r²SCAN predicts that Na3Fe2O6 (space group C2, No. 5) (remark: the magnetic order is undecided) has a largest local moment of 3.02 Bohr magnetons, a net magnetization of 0.10 T and a ferromagnetic stabilization energy relative to the lowest competing magnetic order of -71 meV per magnetic atom.
r²SCAN gives Na2Ga2As2O (space group P-6m2) a theoretical density of 4.23 g/cm3, a formation energy ΔEcp relative to the most competing phases of 13 meV atom⁻¹ and a cohesive energy per atom of 3.29 eV/atom.
r²SCAN predicts that NiAs-type CoSe (space group P63/mmc) has a mean atomic volume of 15.6 Å³/atom. Experiment gives CoSe (P63/mmc) a volume of 15.12 Å³/atom (diffraction).
r²SCAN gives HfV2H5 (space group R3, No. 146) a magnetization M of 0.00 μ_B/atom.
HSE gives YAlSiSe (space group P3m1, No. 156) an E_f of -0.99 eV/atom.
HSEsol predicts that YInS2 (space group R-3m, No. 166) has a mean atomic volume of 24.8 Å³/atom.
GGA-PBE predicts that BaY2O4 (space group Cmcm, No. 63) has an E_f of -3.25 eV/atom.
r2SCAN+rVV10 predicts that tapiolite-(Mn) (MnTa2O6) has a theoretical density of 8.12 g/cm3 and a cohesive energy per atom of 7.07 eV/atom. Measurements on MnTa2O6 (columbite, Pbcn) find a density of 8.02 g/cm³ (X-ray density).
r²SCAN predicts that Na3Mn2S4 (space group C2, No. 5) has a theoretical density of 2.45 g/cm3, a formation energy ΔEcp relative to the most competing phases of 99 meV atom⁻¹, a cohesive energy per atom of 3.50 eV/atom and a N(EF) of 0.20 per eV per atom.
r2SCAN+rVV10 predicts that Ca3AlP3 (space group Pnma) has a theoretical density of 2.53 g/cm3, a formation energy ΔEcp relative to the most competing phases of -30 meV atom⁻¹ and a cohesive energy per atom of 4.29 eV/atom.
r²SCAN predicts that La(AsF6)F2 (space group C2/c, No. 15) has a formation energy ΔEcp relative to the most competing phases of 11 meV atom⁻¹.
r²SCAN gives LaZn2Al2 (space group I4/mmm, No. 139) an E_f of -0.51 eV/atom.